[PBEsol+D3(BJ)-ATM] Cs2NaInH6 in Fm-3m, at 3 gigapascals (remark: without LO-TO splitting): highest zone-center phonon = 1461 cm-1
[DFT-r2SCAN] Sc6Bi2SbS3 in C2/m, uniaxial strain ∥ [010]: +0.8% (remark: without LO-TO splitting): highest zone-center phonon = 295 cm-1
[DFT-PBEsol] Cs2CaO2 in P-3m1 (remark: without LO-TO splitting): highest zone-center phonon = 404 cm-1
[DFT-PBEsol] BaCu2GeS3Se in P1 (remark: without LO-TO splitting): highest zone-center phonon = 380 cm-1
[SevenNet-0 (machine-learned potential)] TiMoRu3Co3 in P-4m2 (remark: without LO-TO splitting): highest zone-center phonon = 252 cm-1
[DFT-HSE06] Ba2GaNbO6 in I4/mmm, keeping the Sr2GaNbO6 lattice (remark: without LO-TO splitting): highest zone-center phonon = 863 cm-1
[SevenNet-0 (machine-learned potential)] Hg7STe6 in R-3m (remark: without LO-TO splitting): highest zone-center phonon = 117 cm-1
[DFT-r2SCAN] Cu8Ga in I4/mmm (remark: without LO-TO splitting): highest zone-center phonon = 222 cm-1
[DFT-PBEsol] Al3PAs2 in Imm2 (remark: without LO-TO splitting): highest zone-center phonon = 418 cm-1
[DFT-r2SCAN] TaNbP2 in Pmm2 (remark: without LO-TO splitting): highest zone-center phonon = 403 cm-1
[EAM (force field)] CuMo5 in Cmmm, on the lattice of TiMo5 (remark: without LO-TO splitting): highest zone-center phonon = 265 cm-1
[SOGGA11] B3N2P in Imm2, +3.6% biaxial strain parallel to (100) (remark: without LO-TO splitting): highest zone-center phonon = 897 cm-1
[DFT-HSE06] Li5Cu in P4/mmm, keeping the Ag5Cu lattice (remark: without LO-TO splitting): highest zone-center phonon = 364 cm-1
[DFT-r2SCAN] Al2B5N6P in R3m (remark: without LO-TO splitting): highest zone-center phonon = 1201 cm-1
[PET-MAD-S 1.6 (machine-learned potential)] Hg3S2Se in Imm2 (remark: without LO-TO splitting): highest zone-center phonon = 266 cm-1
[PET-MAD-S 1.6 (machine-learned potential)] Nb2Pd in Fmmm, +1% biaxial strain parallel to (100), zero out-of-plane strain (remark: without LO-TO splitting): highest zone-center phonon = 207 cm-1
[DFT-HSE06] La2NiGa in P4/mmm (remark: without LO-TO splitting): highest zone-center phonon = 124 cm-1
[MACE-MPA-0 (machine-learned potential)] TiIrAl in P-62m (remark: without LO-TO splitting): highest zone-center phonon = 331 cm-1
[PET-OMat-S (machine-learned potential)] Nb4AsP3 in C2, +1.5% biaxial strain parallel to (001), zero out-of-plane strain (remark: without LO-TO splitting): highest zone-center phonon = 361 cm-1
[DFT-r2SCAN] GaAl2P2Sb in I-4m2, +3% biaxial strain parallel to (001) (remark: without LO-TO splitting): highest zone-center phonon = 401 cm-1
[vdW-DF3-opt2] Sr2AuSb in Amm2 (remark: without LO-TO splitting): highest zone-center phonon = 141 cm-1
[DFT-PBEsol] GaB2Sb3 in P3m1 (remark: without LO-TO splitting): highest zone-center phonon = 574 cm-1
[PET-MAD-S 1.6 (machine-learned potential)] Sc2HfZn in P4/mmm (remark: without LO-TO splitting): highest zone-center phonon = 200 cm-1
[BEEF-vdW] 2H-WS2, sheared by +2.25% between the [11-20] and [0001] axes (remark: without LO-TO splitting): highest zone-center phonon = 425 cm-1 [experimental value: unstrained WS2 (P63/mmc): highest zone-centre phonon 438.3 cm⁻¹ (powder, 300 K, infrared reflectance)]